Experiment gives Ag3SBr (cubic anti-perovskite, Pm-3m) a band gap of 0.97 eV (film, photothermal deflection spectroscopy). HSE06@PBE gives Te substituting for S in Ag3SBr (space group R3) (1 in 7) a calculated widest band gap in the vicinity of the Fermi level of 1.302 eV and a calculated E_gap (HOMO-LUMO) of 1.302 eV.

DFT (PBE) gives Cl substituting for S (next to 2 Cd and 2 Hg) in Cd2HgS3 (space group Cm) (1 in 15) a calculated widest band gap in the vicinity of the Fermi level of 0.531 eV and a calculated E_gap (HOMO-LUMO) of 0.000 eV.

HSE06@PBE predicts that ordered Ge0.75Si0.25 (space group P-1) has a calculated widest band gap in the vicinity of the Fermi level of 0.990 eV and a calculated E_gap (HOMO-LUMO) of 0.990 eV.

When undoped S (orthorhombic, Fddd) is measured, the band gap is 2.6 eV. HSE06@PBE predicts that arsenic on a lattice site (As_S) in S (space group P3_121) (+1.5% biaxial strain in the (0001) plane, 1/24 doping) has a calculated widest band gap in the vicinity of the Fermi level of 1.126 eV, a calculated E_gap (HOMO-LUMO) of 0.985 eV, a total magnetic moment per cell of 1 μ_B and a maximum local spin moment of 0.229 μ_B.

HSEsol predicts that YSc5N6 (space group C2/m) has a calculated widest band gap in the vicinity of the Fermi level of 0.878 eV and a calculated E_gap (HOMO-LUMO) of 0.878 eV.

HSE06 hybrid DFT gives Ga substituting for Si in SnSiO4 (space group C2221) (1 in 4) a calculated widest band gap in the vicinity of the Fermi level of 3.533 eV, a calculated E_gap (HOMO-LUMO) of 0.647 eV, a total magnetic moment per cell of 1 μ_B and a maximum local spin moment of 0.219 μ_B.

AM05 predicts that Li2TaNbO6 (space group R3) has a calculated widest band gap in the vicinity of the Fermi level of 3.485 eV and a calculated E_gap (HOMO-LUMO) of 3.485 eV.

DFT (PBEsol) gives a neutral missing oxygen atom (V_O) (site 2 of 4) in LaYTa2O8 (space group P2) (supercell of 24 atoms) a calculated widest band gap in the vicinity of the Fermi level of 2.806 eV and a calculated E_gap (HOMO-LUMO) of 0.905 eV.

In experiments on undoped GaP0.5As0.5 (alloy, F-43m), the band gap is 2.0 eV (300 K). r²SCAN+rVV10 gives a neutral missing phosphorus atom (V_P) in ordered GaP0.5As0.5 (space group Cm) (biaxial ε_∥ = -0.75% in (11-20) ({110} in cubic indices), 36 atoms/cell) a calculated widest band gap in the vicinity of the Fermi level of 0.207 eV and a calculated E_gap (HOMO-LUMO) of 0.000 eV.

PBE+D3 predicts that InGa2Al3As6 (space group P1) has a calculated widest band gap in the vicinity of the Fermi level of 0.706 eV and a calculated E_gap (HOMO-LUMO) of 0.706 eV.

DFT (PBEsol) gives a substitutional zinc impurity at the gallium site (Zn_Ga) in a sheet of GaSe (on 1 of 18 sublattice sites) a calculated widest band gap in the vicinity of the Fermi level of 1.548 eV and a calculated E_gap (HOMO-LUMO) of 0.000 eV.

HSE06@PBE gives a substitutional tellurium impurity at the selenium site (Te_Se) (site 4 of 4) in a sheet of GeSb2Se4 (on 1 of 16 sublattice sites) (remark: doubtful: the step to a band edge, which was taken from another method's bands, may not hold here) a calculated widest band gap in the vicinity of the Fermi level of 0.540 eV and a calculated E_gap (HOMO-LUMO) of 0.540 eV.

HSE06 hybrid DFT predicts that a neutral fluorine interstitial defect (F_i) in PtSSe (space group P3m1) (supercell of 24 atoms) has a calculated widest band gap in the vicinity of the Fermi level of 0.337 eV and a calculated E_gap (HOMO-LUMO) of 0.000 eV.

When SiC (F-43m) is measured, the band gap is 2.4 eV (3C, indirect, low temperature). DFT (PBEsol) predicts that 3C-SiC (space group F-43m) has a calculated widest band gap in the vicinity of the Fermi level of 1.239 eV and a calculated E_gap (HOMO-LUMO) of 1.239 eV.

DFT (PBE) predicts that HfTiS4 (space group Pc) has a calculated widest band gap in the vicinity of the Fermi level of 0.574 eV and a calculated E_gap (HOMO-LUMO) of 0.574 eV.

HSE06@PBE predicts that ordered ZnS0.5Se0.5 (space group P-4m2) has a calculated widest band gap in the vicinity of the Fermi level of 2.754 eV and a calculated E_gap (HOMO-LUMO) of 2.754 eV.

PW91 gives ordered Sn0.25Ge0.25Si0.5O2 (space group Cmmm) a calculated widest band gap in the vicinity of the Fermi level of 2.132 eV and a calculated E_gap (HOMO-LUMO) of 2.132 eV.

When undoped ZrO2 (P21/c) is measured, the band gap is 5.5 eV. r²SCAN+rVV10 predicts that P substituting for O in anatase-type ZrO2 (space group I41/amd) (1 in 20) (remark: doubtful) has a calculated widest band gap in the vicinity of the Fermi level of 1.207 eV.

HSE06 hybrid DFT gives a substitutional cadmium impurity at the indium site (Cd_In) in ZnInAlO4 (space group Imma) (on 1 of 4 sublattice sites) a calculated widest band gap in the vicinity of the Fermi level of 2.822 eV, a calculated E_gap (HOMO-LUMO) of 0.000 eV, a total magnetic moment per cell of 1 μ_B and a maximum local spin moment of 0.129 μ_B.

DFT (PBE) predicts that a neutral aluminum-on-scandium antisite (Al_Sc) in ScGa2AlO6 (space group R3) (supercell of 40 atoms) has a calculated widest band gap in the vicinity of the Fermi level of 3.575 eV and a calculated E_gap (HOMO-LUMO) of 3.575 eV.

Experimentally, undoped HfO2 (monoclinic, P21/c) has a band gap of 6.0 eV (approximate). DFT-LDA predicts that a neutral missing oxygen atom (V_O) in HfO2 (space group P4_2/nmc) (supercell of 24 atoms) has a calculated widest band gap in the vicinity of the Fermi level of 2.872 eV and a calculated E_gap (HOMO-LUMO) of 1.245 eV.

DFT (PBE) predicts that a neutral phosphorus-on-aluminum antisite (P_Al) in ordered In0.5Al0.5P0.5Sb0.5 (space group Pmm2) (supercell of 32 atoms) has a calculated widest band gap in the vicinity of the Fermi level of 0.258 eV and a calculated E_gap (HOMO-LUMO) of 0.258 eV.

PBE+D3(BJ) gives a substitutional lead impurity at the aluminum site (Pb_Al) (site 4 of 5) in In2Al5AsSb6 (space group P1) (on 1 of 10 sublattice sites) a calculated widest band gap in the vicinity of the Fermi level of 0.219 eV and a calculated E_gap (HOMO-LUMO) of 0.000 eV.

PBE+D4 predicts that Sb substituting for Mg (site 1 of 3) in Mg3PAs (space group Pm) (1 in 18) has a calculated widest band gap in the vicinity of the Fermi level of 0.230 eV and a calculated E_gap (HOMO-LUMO) of 0.000 eV.